{"formula": "potassium barium gold antimonide K₂BaAu₃Sb₃", "sg": "P6₃/mcm, No. 193", "xc": "r2SCAN+rVV10", "highest plasma frequency of any direction [eV]": 4.41, "difference between the highest and the lowest plasma frequency [eV]": 3.84}
{"formula": "Pt2HgTe", "sg": "P-6m2", "xc": "r2SCAN+rVV10", "formation energy [eV/atom]": -0.1}
{"formula": "yttrium iridium carbide YIrC₂", "sg": "Amm2, No. 38", "xc": "linear response in PBEsol", "electron-phonon coupling λ": 0.39}
{"formula": "Sr2Zn3", "sg": "Immm", "case": "wavelength: 555, thickness: 10", "xc": "DFT (PBEsol)", "least plasma energy over polarisations [eV]": 2.91, "ratio of the second-greatest to the greatest of the three principal plasma energies": 0.93, "reflectance at 555 nm [%]": 65, "plasmonic quality −ε1/ε2 at 555 nm": 1.08, "lightness L*": 84, "redness a*": -2}
{"formula": "NbO₄Cl", "sg": "P2₁/m, No. 11", "case": "window: 900 1000", "xc": "r2SCAN+rVV10", "strongest infrared line between 900 and 1000 cm⁻¹ [cm⁻¹]": 933, "strength of the strongest infrared line between 900 and 1000 cm⁻¹ [km/mol per formula unit]": 431, "strength per volume of all the infrared lines between 900 and 1000 cm⁻¹ [km/mol per Å³]": 4.97, "share of the strongest infrared line between 900 and 1000 cm⁻¹ in the strength of all [%]": 4, "highest vibration at Γ, without the longitudinal shift [cm⁻¹]": 933}
{"formula": "NbSiP", "sg": "P4/nmm, No. 129", "xc": "r2SCAN, for the best-conducting or the mean polarisation", "energy of the lowest plasmon for the best-conducting or the mean polarisation [eV]": 20.71}
{"formula": "MgAlSiN3", "sg": "Cc", "xc": "r2SCAN meta-GGA", "density [g/cm³]": 3.19, "energy above competing phases [meV/atom]": 0, "cohesive energy [eV/atom]": 5.51}
{"formula": "La₃Ge₂Br₃", "sg": "C2/m, No. 12", "xc": "r2SCAN meta-GGA", "net magnetic moment [μB/atom]": 0.0}
{"formula": "Tl3ScF6", "sg": "R-3", "xc": "r2SCAN meta-GGA", "formation energy [eV/atom]": -2.9}
{"formula": "Y₂AsS", "sg": "R3̄m, No. 166", "xc": "r2SCAN, from the optical spectrum", "plasma energy of the free electrons [eV]": 5.00}
{"formula": "yttrium sulfofluoride", "sg": "Pnma, No. 62", "xc": "r2SCAN meta-GGA", "net magnetic moment [μB/atom]": 0.0}
{"formula": "magnesium aluminum tin arsenide MgAl₂SnAs₄", "sg": "I4̄, No. 82", "xc": "HSE06 hybrid DFT", "computed least direct gap [eV]": 1.47}
{"formula": "niobium beryllium boride NbBe₂B₂", "sg": "I4/mmm, No. 139", "xc": "r2SCAN meta-GGA", "volume [Å³/atom]": 9}
{"formula": "Nb₂SiAs", "sg": "P6₃/mmc, No. 194", "xc": "r2SCAN meta-GGA", "computed band gap [eV]": 0.0}
{"formula": "Ca5Al2Sb6", "sg": "Pbam", "xc": "r2SCAN, of the electrons alone, at long wavelengths", "refractive index": 3.417, "birefringence": 0.325}
{"formula": "lanthanum strontium aluminate", "sg": "I4mm, No. 107", "xc": "r2SCAN meta-GGA", "energy given off in reacting with ice [eV per molecule]": 0.71}
{"formula": "Ca₃Mg₃Pd₂Pt intermetallic", "sg": "P6̄2m, No. 189", "xc": "r2SCAN meta-GGA", "phonon-limited resistivity at 300 K along the best direction in r2SCAN [μΩ cm]": 9.76, "ratio of the highest to the lowest resistivity by direction in r2SCAN": 1.3, "phonon-limited resistivity at 77 K by Ziman's formula in r2SCAN [μΩ cm]": 1.83, "rise of the phonon-limited resistivity with temperature at 300 K in r2SCAN [% per K]": 0.36, "Drude lifetime of the electrons at 300 K [fs]": 25.6, "plasma energy in r2SCAN [eV]": 4.25}
{"formula": "sodium aluminum arsenide Na₃Al₂As₃", "sg": "Pmmn, No. 59", "xc": "HSE06 hybrid DFT", "computed band gap [eV]": 1.0}
{"formula": "wolframite-type magnesium molybdate", "xc": "r2SCAN meta-GGA", "computed Kane energy of the transition across the least direct gap [eV]": 0.89}
{"formula": "Re₃Zr₃Si₂P", "sg": "P6̄2m, No. 189", "xc": "phonons alone in r2SCAN, at 300 K", "mean free path of electrons at 300 K in r2SCAN [nm]": 17.2}
{"formula": "Rb₆Te₂O₃F₂", "sg": "R3m, No. 160", "xc": "r2SCAN with independent particles and HSE06's gap, at 589 nm", "birefringence at 589 nm, if that lies below the direct gap": 0.089, "refractive index at 589 nm, if that lies below the direct gap": 1.88}
{"formula": "silver cadmium tantalum fluoride AgCd₂TaF₆", "sg": "P3̄1m, No. 162", "xc": "r2SCAN+rVV10", "net magnetic moment [μB/atom]": 0.0}
{"formula": "MgPd₂Sn intermetallic", "sg": "Fm3̄m, No. 225", "xc": "DFT (PBEsol)", "volume [Å³/atom]": 16}
{"formula": "potassium molybdenum oxide KMo₃O₉", "sg": "C2/m, No. 12", "xc": "r2SCAN+rVV10", "density [g/cm³]": 5.15, "energy above competing phases [meV/atom]": 125, "cohesive energy [eV/atom]": 5.50, "states at Fermi level [per eV per atom]": 0.08}
{"formula": "tantalum oxide phosphate", "sg": "Cc, No. 9", "xc": "HSE06 hybrid DFT", "volume [Å³/atom]": 13, "experimental value": "TaO(PO4) (P21/c): volume 14.08 Å³/atom (diffraction)"}
{"formula": "Sc₂YSbTe₂", "sg": "P6₃/mmc, No. 194", "xc": "r2SCAN meta-GGA", "computed band gap [eV]": 0.0}
{"formula": "Pt2ScTe6", "sg": "P-3m1", "xc": "rev-vdW-DF2", "net magnetic moment [μB/atom]": 0.0}
{"formula": "Li₈GeO₆", "sg": "P6₃cm, No. 185", "xc": "r2SCAN meta-GGA", "static dielectric constant": 7}
{"formula": "BaB₂C₆", "sg": "Cm, No. 8", "xc": "r2SCAN meta-GGA", "net magnetic moment [μB/atom]": 0.0}
{"formula": "rubidium lutetium mercury selenide RbLuHgSe₃", "sg": "Cmcm, No. 63", "xc": "r2SCAN+rVV10", "static dielectric constant": 14}
{"formula": "strontium calcium cadmium oxide SrCa₂CdO₄", "sg": "Cmmm, No. 65", "xc": "r2SCAN meta-GGA", "mean electron effective mass [m_e]": 0.35}
{"formula": "half-Heusler RhScTe", "xc": "HSE06 hybrid DFT", "computed least direct gap [eV]": 0.99}